According to PBE, hexagonal Sc2Cr3Co9As7 in P-6 has a largest spin moment on one atom of 1.870 μB.
According to LDA, tetragonal ordered Hf0.5Zr0.5O2 in P4/mmm has a volume of 10.5 Å³/atom.
At the PBE+D3(BJ) level, WMoS2Se2 in P-6m2 (+3% biaxial strain in the (0001) plane) shows a lattice constant a of 3.310 Å, a lattice constant c of 12.29 Å, a density of 7.147 g/cm³, a mean distance to the nearest neighbour of 2.490 Å, a shortest distance from W to its first shell of neighbours of 2.541 Å and a longest distance from W to its first shell of neighbours of 2.541 Å.
At the PBEsol level, monoclinic Y2Sc3N5 in C2/m (-1.5% biaxial strain parallel to (001)) shows a lattice constant a of 10.17 Å, a lattice constant b of 4.585 Å, a lattice constant c of 7.295 Å, a density of 5.208 g/cm³, a mean distance to the nearest neighbour of 2.240 Å and a shortest distance from Y to its first shell of neighbours of 2.293 Å.
At the PET-OMAD-S (machine-learned potential) level, Pt2InBi in Pmn21 (remark: doubtful: it relaxed to a cell whose proportions differ from the given one's by over 8%) shows a bulk modulus of 117 GPa.
According to r2SCAN, tetragonal ordered Hf0.25Zr0.5Ti0.25O2 in I-42m has a hole mass (harmonic mean over directions) of 1.666 m_e.
According to PBEsol, La2SnN2S2 in P-6m2 has an energy of formation of -0.87 eV/atom.
At the LDA level, Sn3Si2GeO12 in P2 shows a calculated smallest direct gap of 1.811 eV.
At the r2SCAN level, cubic SrPbTi2O6 in Fm-3m (remark: doubtful: it includes the strain energy of another functional's geometry) shows an energy of formation of -3.03 eV/atom.
According to PBEsol, rhombohedral zinc metasilicate in R32 (+1% biaxial strain parallel to (0001)) has a volume of 9.0 Å³/atom. Experimentally, unstrained ZnSiO3 (C2/c) has a volume of 11.05 Å³/atom (diffraction).
At the PET-MAD-S 1.6 (machine-learned potential) level, cubic Li2PdAl in F-43m shows a volume of 14.1 Å³/atom. In experiments on Li2PdAl (F-43m), the volume is 13.72 Å³/atom (diffraction).
At the PBEsol level, hexagonal Zr4HgGeC2 in P-6m2 shows a volume of 16.9 Å³/atom.
At the RPBE level, CdZn3Te4 in Cm (-0.75% biaxial strain in the (001) plane) shows a calculated band gap of 0.87 eV.
At the LDA level, trigonal YInGa2O6 in P-3m1 (+1.5% biaxial strain parallel to (0001)) shows a hole mass (harmonic mean over directions) of 1.910 m_e.
At the PBEsol level, orthorhombic ordered InSb0.875As0.125 in Fmm2 shows an energy of formation of -0.09 eV/atom.
According to LDA, cubic MgCNi3 in Pm-3m has a volume of 10.4 Å³/atom.